Crystal & Symmetry & System & Theory & Result & experiment \\
\hline
Mg₂CdTe₃ & Cc, No. 9 & gap: HSE06, wavelength: 589, thickness: 30 & r2SCAN with independent particles and HSE06's gap, at 589 nm & n at 589 nm (for ħω < direct E_g) 2.58; optical birefringence at λ = 589 nm (provided ħω is below the direct bandgap) 0.011 & - \\
Ag4(SO4)Se & P213 & - & DFT (r2SCAN) & modulus of elasticity in shear 16 GPa; E 43 GPa & - \\
Fe₂CrAl & F4̄3m, No. 216 & - & DFT (r2SCAN) & net magnetic moment μ 0.43 Bohr magnetons per atom & Fe2CrAl (Fm-3m): saturation moment per atom 0.3952 μB (2 K, SQUID) \\
PbMn₂O₆ & P3̄1m, No. 162 & - & DFT (r2SCAN) & K_0 183 GPa & - \\